{"compound": "AlIn₃NAs₃", "space_group": "P3m1", "method": "PBE+D3", "volume per atom [Å^3/atom]": 24.0}
{"compound": "Na₂S (sodium sulfide)", "space_group": "Fm3̄m", "method": "PET-OMat-S (machine-learned potential)", "lowest ω_opt(Γ) (< 0 if imaginary) [cm-1]": 178.8}
{"compound": "NbVO₄", "space_group": "Cmmm", "method": "PET-OMat-S (machine-learned potential)", "volume per atom [Å^3/atom]": 11.6}
{"compound": "TiO₂ (titanium dioxide)", "space_group": "Fd3̄m", "system": "-0.75% (110) biaxial strain", "method": "GLLB-SC", "remark": "doubtful", "directionally averaged hole effective mass (harmonic mean) [mₑ]": 1.752, "lab value": "unstrained TiO2 (anatase, I41/amd): hole mass 0.8 m_e (298 K)"}
{"compound": "Cu₅Ni₄Co", "space_group": "P6̄m2", "method": "AM05", "net magnetic moment μ [Bohr magnetons per atom]": 0.17}
{"compound": "cubic VCaO₃", "method": "PBEsol", "remark": "doubtful", "net magnetic moment μ [Bohr magnetons per atom]": 0.05}
{"compound": "CuZnO₂", "space_group": "P4mm", "method": "rev-vdW-DF2", "crystallographic density Dx [g/cm3]": 5.287, "average distance from each atom to its closest neighbor [Å]": 1.975, "a [Å]": 3.900, "c-axis length [Å]": 9.968, "⟨dNN⟩ (Cu site, 4-fold coordination) [Å]": 1.965}
{"compound": "Ti₂Pb₂P₃Cl₃", "space_group": "P6̄m2", "method": "PBE", "density of electronic states g(E) within roughly 0.2 eV on either side of the Fermi level [states/eV per atom]": 0.389}
{"compound": "Ga2NAs", "space_group": "P3m1", "method": "PET-MAD-S 1.6 (machine-learned potential)", "E_form [eV atom⁻¹]": -0.17}
{"compound": "InCr₂La₂", "space_group": "Pbam", "method": "PBE", "E_form [eV atom⁻¹]": 0.13}
{"compound": "VW₃Se₈", "space_group": "P3m1", "method": "PBE+D3(BJ)", "density of electronic states g(E) within roughly 0.4 eV on either side of the Fermi level [states/eV per atom]": 0.182, "spin polarization around the Fermi energy [%]": -22.40, "maximum atom-resolved spin moment [μ_B]": 0.812}
{"compound": "SnOsO", "space_group": "Pmn2₁", "method": "PBEsol", "Hill shear modulus [GPa]": 42.24, "Young's modulus E in the Hill approximation [GPa]": 106.8, "νH": 0.264, "longitudinal sound speed in the polycrystalline material [km/s]": 3.369, "transverse sound velocity vt of the polycrystalline aggregate [km/s]": 1.908, "Debye temperature derived from elastic moduli [K]": 253.3}
{"compound": "W₅Ge₃", "space_group": "P6₃/mcm", "system": "+1% equibiaxial strain in (101̄0), other strain components zero", "method": "PBEsol", "density of electronic states g(E) within roughly 0.4 eV on either side of the Fermi level [states/eV per atom]": 0.707, "elastic strain energy [meV/atom]": 5.163, "mean in-plane stress σ∥ (positive = tensile) [GPa]": 5.221}
{"compound": "ZnCaCl₄", "system": "free-standing 2D crystal", "method": "PBE+D3(BJ)", "valence band maximum below the vacuum level [eV]": 7.97}
{"compound": "CsCl-type PdMg", "method": "PBEsol", "volume per atom [Å^3/atom]": 15.6, "lab value": "volume 15.19 Å³/atom (diffraction)"}
{"compound": "Al₂GaInP₄", "space_group": "Pm", "system": "[010] axis strained uniaxially by +1.5%", "method": "GFN1-xTB (tight binding)", "elastic strain energy [meV/atom]": 1.455, "uniaxial stress σ (positive in tension) [GPa]": 1.360}